1. rhombohedral tungsten disulfide, +2.4% strain along the [1-100] axis, no transverse cell relaxation: LDA theoretical Eg (direct) 1.652 eV [observed: unstrained WS2 (3R, R3m): smallest direct gap 2.06 eV (77 K, A exciton transition energy, exciton binding not added)]
2. AlSc2In3N6 [P3m1]: r2SCAN crystallographic density Dx 6.570 g/cm^3, mean nearest-neighbour distance 2.235 angstrom, a-axis lattice constant 3.198 angstrom, length of lattice vector c 15.56 angstrom, mean bond length between the Al site and its 6 nearest neighbours 2.155 angstrom
3. ZnCd3Se2Te2 [Cmm2, no. 35]: PBEsol (remark: without LO-TO splitting) highest optical phonon frequency at Γ 186 cm-1
4. KAgCdS2 [P2/c]: HSE06 theoretical band-gap energy 2.93 eV [observed: KAgCdS2 (alloy, P-3m1): band gap 1.92 eV (diffuse reflectance)]
5. Mg5CdSe6 [P31m, no. 157]: r2SCAN lattice thermal conductivity at 300 K, averaged over x, y and z 8.499 W m-1 K-1, κph(300 K) perpendicular to the c axis 7.904 W m-1 K-1, c-axis component of the lattice thermal conductivity tensor at 300 K 9.688 W m-1 K-1, orientation-averaged phonon thermal conductivity at 300 K for isotopically pure material 8.915 W m-1 K-1
6. rock-salt barium telluride [Fm-3m, no. 225], -0.75% (001) biaxial strain: HSE06 theoretical band-gap energy 2.32 eV
7. ordered GaP0.25As0.75 [P-4m2, no. 115]: PET-OMAD-S (machine-learned potential) Voigt–Reuss–Hill shear modulus 38.39 GPa, polycrystalline Young's modulus (Hill) 96.71 GPa, second-order elastic constant C11 126.9 GPa, second-order elastic constant C12 24.86 GPa, second-order elastic constant C13 49.57 GPa, second-order elastic constant C33 101.6 GPa
8. AlInSi2S6 [Cm, no. 8]: HSE06+D3(BJ) CBM effective mass 0.41 m₀
9. Hf2Mo [Cmcm, no. 63], keeping the Ta2Mo lattice: r2SCAN (remark: without LO-TO splitting) highest optical phonon frequency at Γ 197 cm-1
10. Mg3Ir2RhSn3 [P-62m, no. 189]: r2SCAN+SOC density of states within about 0.2 eV of the Fermi energy 0.437 states/eV per atom
11. HfTa3Rh4 [Cm], +1.6% biaxial strain in the (001) plane: PBEsol a-axis lattice constant 5.830 angstrom, cell length b 9.242 angstrom, length of lattice vector c 5.324 angstrom, crystallographic density Dx 14.51 g/cm^3, mean nearest-neighbour distance 2.601 angstrom, shortest bond length from Rh to its first coordination sphere 2.585 angstrom
12. wolframite indium tantalate [P2/c, no. 13], shear strain of +6.75% between the [100] and [010] directions: MS0 theoretical Eg (direct) 4.271 eV
13. barium oxide (BaO) [P6_3/mmc, no. 194], under 2 GPa: HSE06 theoretical band-gap energy 3.42 eV [observed: BaO (rocksalt, Fm-3m) at ambient pressure: band gap 4.0 eV]
14. 1T-palladium diselenide, under 5 GPa: LDA cell volume per atom 17.7 Å³/atom [observed: PdSe2 (Pbca) at ambient pressure: volume 21.20 Å³/atom (diffraction)]
15. LaAu4Pd [F-43m, no. 216]: PET-MAD-S 1.6 (machine-learned potential) heat of formation -0.51 eV per atom
16. Au4MnCu [P2/m, no. 10]: r2SCAN+rVV10 cell volume per atom 15.9 Å³/atom
17. Ru3Zn [P-6m2, no. 187], +2% (10-10) biaxial strain, out-of-plane dimension fixed: PBEsol min. optical phonon freq. at Γ (imag. as negative) 85.65 cm-1
18. InBi [F-43m]: PET-OMAD-S (machine-learned potential) highest zone-center phonon frequency of the computed cell 141.1 cm-1
19. ordered Cd0.25Hg0.75O [Pm, no. 6], -2% (010) biaxial strain: HSE06+D3(BJ) min. optical phonon freq. at Γ (imag. as negative) -87.11 cm-1
20. Sc2ZrIn [Pmm2, no. 25]: PET-OMat-S (machine-learned potential) (remark: without LO-TO splitting) highest optical phonon frequency at Γ 210 cm-1
21. BaZrAs2O8 [P-3, no. 147]: HSE06 (remark: doubtful: two programs disagree under PBEsol) length of lattice vector c 7.633 angstrom
22. Ta2Se [P4/nmm, no. 129], -2.4% strain along the [110] axis, no transverse cell relaxation: r2SCAN+rVV10 theoretical band-gap energy 0.00 eV [observed: unstrained Ta2Se (P4/nmm): band gap 0 eV (a metal, no gap)]
23. InAl3P2As2 [Amm2, no. 38], +3.6% strain along the [100] axis, no transverse cell relaxation: GFN1-xTB (tight binding) strain energy 9.272 meV/atom, uniaxial stress (+ tensile, − compressive) 3.540 GPa
24. Sc2SbSe [P-6m2]: r2SCAN theoretical band-gap energy 0.00 eV